PBEsol run on Na1 Rb1 S4 Ta2 in #164 finished: computed band gap Eg = 0.6 eV
PBEsol run on Ca1 Co1 O8 S2 in #12 finished: V/N = 12 Å³/atom
GFN1-xTB (tight binding) run on Al3 As1 P2 in #119, at 2 GPa finished: V/N = 21 Å³/atom
HSE06 run on wolframite-type magnesium wolframate finished: computed Eg (direct) = 5.040 eV [measured: optical gap = 4.17 eV (at an unstated temperature, by ultraviolet–visible spectroscopy, on a sample made by solid-state reaction)]
PBEsol run on SrCa3N2F2 in R-3m finished: formation enthalpy = -2.0 eV atom⁻¹
r²SCAN run on Hf1 Nb5 in #12, -1% uniaxial strain along [100] finished: length of lattice vector a = 10.28 Å, lattice parameter b = 3.358 Å, unit-cell edge length c = 6.734 Å, volumetric mass density = 9.550 g/cc, average distance from each atom to its closest neighbor = 2.804 Å, shortest bond length from Hf to its first coordination sphere = 2.944 Å
MACE-MPA-0 (machine-learned potential) run on Ti4O2PSe in P-6m2 finished: C44 = 103.5 GPa, Poisson's ratio (Hill) = 0.338, longitudinal wave velocity of the polycrystalline aggregate = 7.386 km s⁻¹, transverse wave speed cT in a polycrystalline solid = 3.658 km s⁻¹, θD from elastic constants = 524.2 K
r²SCAN run on Au4 O3 in #141 finished: volumetric mass density = 12.03 g/cc, average distance from each atom to its closest neighbor = 2.068 Å, length of lattice vector a = 6.788 Å, unit-cell edge length c = 10.02 Å, mean distance between the Au site and its first-shell neighbors = 2.110 Å